Task: estimate the DFT (r2SCAN) result for Sr4IrO6 (space group R-3c, #167).
Answer: zero-point volume expansion 0.70 % of volume, equilibrium volume at 300 K 15.02 Å3/atom, crystal density (300 K) 6.42 g/cm3, static-lattice bulk modulus 106 GPa, 0 K bulk modulus 103 GPa and 300 K bulk modulus 100 GPa
When it is measured, the volume is 14.79 Å³/atom (diffraction).

Q: What does DFT (r2SCAN) give for Mo3B2 (space group P4/mbm, #127)?
A: The zero-point volume expansion is 0.51 % of volume, the equilibrium volume at 300 K is 11.45 Å3/atom, the crystal density (300 K) is 8.97 g/cm3, the static-lattice bulk modulus is 313 GPa, the 0 K bulk modulus is 308 GPa and the 300 K bulk modulus is 304 GPa.
As measured, Mo3B2 (P4/mbm) has a density of 9 g/cm³ (tetragonal).

Task: estimate the DFT (r2SCAN) result for L10 FePt (space group P4/mmm, #123).
Answer: zero-point volume expansion 0.38 % of volume, equilibrium volume at 300 K 14.07 Å3/atom, crystal density (300 K) 14.81 g/cm3, static-lattice bulk modulus 216 GPa, 0 K bulk modulus 213 GPa and 300 K bulk modulus 206 GPa
As measured, it has a volume of 13.80 Å³/atom (diffraction). As measured, FePt (L1_0 tetragonal, P4/mmm) has a bulk modulus of 231 GPa (300 K, high-pressure synchrotron powder XRD). As measured, FePt (tetraferroplatinum, tetragonal, P4/mmm) has a density of 15.16 g/cm³.

Task: estimate the DFT (r2SCAN) result for ZrNi4Zn (space group F-43m).
Answer: zero-point volume expansion 0.45 % of volume, equilibrium volume at 300 K 12.73 Å3/atom, crystal density (300 K) 8.51 g/cm3, static-lattice bulk modulus 187 GPa, 0 K bulk modulus 183 GPa and 300 K bulk modulus 179 GPa